With DFT-PBE, we obtain for a neutral Si vacancy (next to 6 Ni and 2 Si) in Ni4GeSi3 (Pm) (32-atom cell) a density of states within about 0.4 eV of the Fermi level of 0.328 states/eV per atom.
Calculations on a (100)-oriented surface of rutile hafnium oxide (12.0 Å thick) with TPSS (remark: doubtful: it includes the strain energy of another functional's geometry) yield a surface energy of 1.3 J/m2.
Calculations on a neutral Ni vacancy in Na2NiAlF7 (Imma) (44-atom cell) with PBE+U (remark: doubtful) yield a net spin moment of the cell of 8 μB and a largest spin moment on one atom of 2.217 μB.
With DFT-PBEsol, we obtain for a (11-20)-oriented surface of LuCsS2 (R-3m) (4.0 Å thick) (remark: doubtful: it includes the strain energy of another functional's geometry) a surface energy of 0.4 J/m2.
Calculations on a neutral P-site vacancy (VP) (site 2 of 2) in MgSiP2O8 (Amm2) (supercell of 24 atoms) with DFT-r2SCAN yield a mean outward shift of the defect site's first shell of neighbours of -0.055 Å and a largest shift of a host atom of 0.431 Å.
Calculations on a Mo-on-Ta substitution (MoTa) (site 2 of 2) in Ta4ZrC5 (C2/m) (1 out of 12) with optB86b-vdW (remark: doubtful: it includes the strain energy of another functional's geometry) yield a substitution energy of 1.5 eV.
With DFT-PBE, we obtain for an As-on-S substitution (AsS) in a sheet of ZrS2 (zirconium disulfide) (+1% in-plane biaxial strain, 4.17% As doping) a work function of 6.2 eV.
Calculations on a Sb-on-S substitution (SbS) (3-fold site) in Bi2S3 (bismuth sulfide) (R-3m) (4.76% Sb substitution) with r2SCAN+D3(BJ) yield a net spin moment of the cell of 0.994 μB and a largest spin moment on one atom of 0.156 μB.
Calculations on FeSb2 (iron diantimonide) (I4/mcm) with DFT-PBEsol yield a density of states within about 0.4 eV of the Fermi level of 0.844 states/eV per atom and a largest spin moment on one atom of 1.446 μB.
Calculations on Al4RuOs (C2/m) with DFT-PBEsol yield a volume of 14 Å³/atom.
With HSE06@PBE, we obtain for a (110)-oriented surface of B1 strontium telluride (7.0 Å thick) an ionization energy of 4.2 eV.
Calculations on N substituting for O (site 2 of 3) in SnSi2O6 (C2) (1 in 24) with SevenNet-0 (machine-learned potential) yield a substitution energy of 5.0 eV.
Calculations on a (11-20)-oriented surface of ordered PbS0.5Se0.5 (P3m1) (10.1 Å thick) with DFT-PBEsol yield an ionization energy of 4.4 eV.
Calculations on GaInAlSb3 (P1) with PET-OMAD-S (machine-learned potential) yield a shear modulus (Hill average) of 22.42 GPa, a Young's modulus (Hill average) of 57.75 GPa, a highest zone-centre vibration of the computed cell of 298.9 cm⁻¹, an energy of mixing from In2GaSb3 and Al2GaSb3 in the Cc structure of 1.799 meV/atom, a Poisson's ratio (Hill average) of 0.288 and a Vickers hardness (empirical estimate) of 3.385 GPa.
Calculations on the (110) surface of TiGeSi (F222) (8.4 Å film) with DFT-r2SCAN yield a work function of 4.0 eV.
Calculations on Al4Ga4Sb7As (R3m) with HSE06@PBE yield a calculated band gap of 0.8 eV.
With DFT-PBEsol, we obtain for TiTe2 (Fd-3m) a volume of 26 Å³/atom. In experiments on TiTe2 (P-3m1), the volume is 26.76 Å³/atom (diffraction).
With DFT-PBEsol, we obtain for an In-on-Ti substitution (InTi) in Ti2CaSrO6 (I-42m) (1 out of 8) a lattice constant a of 5.457 Å, a lattice constant c of 7.887 Å, a mean distance from the doped site to its 6 nearest neighbours of 2.099 Å and a change in volume per atom of 2.603 %.
Calculations on a Sb-on-Te substitution (SbTe) (site 4 of 6) in ordered Mg0.5Cd0.5Te (P3m1) (1 out of 18) with DFT (LDA) (remark: doubtful: the moment doesn't fit the electron count, so bands are partly filled on this k-mesh) yield a net spin moment of the cell of 0.501 μB and a largest spin moment on one atom of 0.087 μB.
With rVV10, we obtain for a neutral Se vacancy (site 2 of 3) in NbWSe3Te (P3m1) (24-atom cell, from the pure elements) a formation energy of 2.4 eV.
Calculations on a (001)-oriented surface of TaSb2 (tantalum diantimonide) (C2/m) (14.3 Å thick) with DFT-PBEsol yield a surface energy of 1.8 J/m2.
With MACE-MPA-0 (machine-learned potential), we obtain for ordered Hg0.6Zn0.4Te (Imm2) a volume of 34 Å³/atom.
Calculations on an Ag-on-Cu substitution (AgCu) in CuAl (R-3m) (1 out of 16) with DFT-PBEsol yield a substitution energy of 0.2 eV.
With r2SCAN+D3(BJ)-ATM, we obtain for a (100)-oriented surface of TiZrSr2O6 (I4/m) (8.3 Å thick) an electron affinity of 2.9 eV.